DFT results

1. ScLaAl₂Si₂ (P3̄m1): TM ΔEf -0.60 eV/atom
2. Ga₃NPSb (P3m1), pressure: 6 GPa: DFT-PBEsol (remark: doubtful) DOS near EF (about ±0.2 eV) 0.206 states/eV per atom
3. SnSTe (C2/m), +0.8% (100) biaxial strain: DFT-r2SCAN calculated band-gap energy 0.00 eV
4. black phosphorus (P), +1.5% [100]/[001] shear strain: rVV10 lowest Γ-point phonon frequency excluding acoustic modes (imaginary reported as negative) 129.9 1/cm
5. Ga₂B₂N₂SbAs (Cm): optB88-vdW DOS near EF (about ±0.2 eV) 0.083 states/eV per atom
6. BeZnS₂ (P4̄m2): DFT (LDA) mean atomic volume 16.1 A^3/atom
7. YTeH (P6̄m2): DFT-PBEsol (remark: without LO-TO splitting) highest phonon wavenumber at q = 0 (without LO–TO splitting) 908 1/cm
8. Cs₂AgCl₇ (I4/mmm): DFT-r2SCAN (remark: without LO-TO splitting) highest phonon wavenumber at q = 0 (without LO–TO splitting) 351 1/cm
9. Sc₂GaN₃ (I4/mmm), +1% (001) biaxial strain: DFT-HSE06 (001) out-of-plane strain -0.753 %
10. wolframite-type scandium niobate (P2/c), under uniaxial strain of -1% in the [001] direction: HISS calculated band-gap energy 6.10 eV; vs expt.: unstrained ScNbO4 (monoclinic wolframite-type, P2/c): band gap 4.8 eV (powder, UV-vis diffuse reflectance)
11. CaBi2O6 (P-31m): DFT-r2SCAN mean atomic volume 14.7 A^3/atom
12. PbB₂SeS₃ (C2): DFT-r2SCAN mean atomic volume 20.1 A^3/atom